B2 LiPd
functional: DFT (PBE)
volume: 13 Å³/atom
observed: volume = 13.19 Å³/atom (diffraction)

orthorhombic Al2CuRu [Cmme, #67]
functional: MACE-MPA-0 (machine-learned potential)
volume: 14 Å³/atom

trigonal S7SeSn2W2 [P3m1, #156]
functional: PBE+D3(BJ)
volume: 20 Å³/atom

hexagonal Eu3Sm2Sn3 [P63/mcm, #193]
functional: PBE+U
volume: 34 Å³/atom